First-principles data

Q: What does DFT-PBEsol give for CeGa2 [P6/mmm]?
A: The electronic density of states near the Fermi level (within about 0.2 eV) is 2.572 states/eV per atom, the mean Fermi velocity ⟨v_F⟩ is 0.813 10⁵ m/s, the spin polarization near E_F is 68.46 % and the highest spin moment of any atom is 0.494 Bohr magnetons.

Q: What does DFT-PBEsol give for orthorhombic ErPt [Pnma]?
A: The electronic density of states near the Fermi level (within about 0.2 eV) is 3.573 states/eV per atom, the spin polarization near E_F is -88.31 % and the highest spin moment of any atom is 2.592 Bohr magnetons.
Experimentally, it has an ordered moment of 8.1 μB (polycrystal, for Er, 4.2 K, neutron diffraction).